Calculations on Hf2ZrTiSe8 in P-42m with DFT-PBE yield a computed band-gap energy of 0.3 eV.
With DFT (LDA), we obtain for Na3RbF4 in Imma (Imma order with 50% unlike pairs) (remark: doubtful: it includes the strain energy of another functional's geometry) a formation enthalpy of -2.7 eV per atom.
With DFT-PBE, we obtain for L10 CoPt in P4/mmm a net magnetic moment μ of 1.2 Bohr magnetons per atom. As measured, it has a net moment of 1.2 μB/atom.
Calculations on K4SnS4 in P-43m (+1.5% biaxial strain parallel to (001), zero out-of-plane strain) with DFT-PBE (remark: doubtful) yield a hole conductivity effective mass (directional harmonic mean) of 6.223 mₑ.